Calculated properties

[PBE+D3(BJ)] Cs (space group Im-3m): average volume per atom = 110 Å³/atom; vs experimental value: volume 111.66 Å³/atom (78 K, diffraction)
[hybrid DFT (HSE06)] Ba₃SnO₄, ultrathin sheet (remark: doubtful): ionization energy = 3.6 eV
[DFT (PBEsol)] hcp Au (space group P63/mmc): K0 = 174 GPa; vs experimental value: Au (Fm-3m): bulk modulus 166 GPa (298 K)
[r2SCAN+rVV10] GeGa2Sb2S7 (space group P3m1): calculated lowest direct bandgap = 0.866 eV
[DFT (r2SCAN)] tantalum(IV) selenide (TaSe₂), ultrathin sheet, -0.75% uniaxial strain along a shortest lattice vector: WF = 5.5 eV
[PET-OMat-S (machine-learned potential)] hexagonal Hf₃Co₃Ge₂Si (space group #189): K0 = 169 GPa
[DFT (LDA)] monoclinic ScGa₃O₆ (space group #8), +3% biaxial strain in the (001) plane: conduction-band effective mass = 0.28 m₀
[DFT (LDA)] monoclinic ordered Ge₀.₂₅Si₀.₇₅O₂ (space group #5): heat of formation = -2.7 eV per atom
[rev-vdW-DF2] monoclinic FeC₂N₂Te₂ (space group #12): mean distance between the Te site and its first-shell neighbors = 2.073 angstrom
[PBE+D3(BJ)] ZrSnS4 (space group P2/m), +1% uniaxial strain along [001]: maximum distance from S to its first-shell neighbors = 2.649 angstrom, mean transverse strain ε_trans = -0.262 %
[mBJ] tetragonal CaMgNCl (space group #119): conduction-band effective mass = 0.33 m₀
[SevenNet-0 (machine-learned potential)] body-centered tetragonal indium metal (remark: doubtful): average volume per atom = 28 Å³/atom; vs experimental value: volume 26.14 Å³/atom (diffraction)
[DFT (PBEsol)] chalcopyrite AISe (space group #122), at 3 GPa: a-axis length = 5.970 angstrom, cell parameter along the c axis = 11.66 angstrom, density ρ = 6.086 g/cm^3, mean distance to the closest neighbouring atom = 2.562 angstrom, shortest bond length from Ag to its first coordination sphere = 2.559 angstrom, maximum distance from Ag to its first-shell neighbors = 2.559 angstrom; vs experimental value: AgInSe2 (I-42d) at ambient pressure: a = 6.09 Å (298 K); AgInSe2 (chalcopyrite, I-42d) at ambient pressure: density 5.81 g/cm³ (X-ray)
[DFT (PBEsol)] orthorhombic Ba₃PSb (space group #25): density ρ = 4.060 g/cm^3, mean distance to the closest neighbouring atom = 3.235 angstrom, a-axis length = 5.008 angstrom, lattice parameter b = 5.914 angstrom, cell parameter along the c axis = 7.799 angstrom, mean distance between the Ba site and its first-shell neighbors = 3.553 angstrom
[PBE+D3(BJ)] Cs2HgSe (space group Fm-3m): lowest zone-center optical phonon frequency (negative if imaginary) = 41.06 cm^-1, ε∞ (isotropic average) = 6.324, static refractive index n(0) averaged over directions = 2.515, birefringence Δn (ne − no) = 0.000
[GFN1-xTB (tight binding)] trigonal ordered Si₀.₂₅Ge₀.₇₅ (space group #156), +0.75% biaxial strain in the (0001) plane: energy relative to the unstrained structure = 1.243 meV per atom, average in-plane normal stress (+ tensile, − compressive) = 1.114 GPa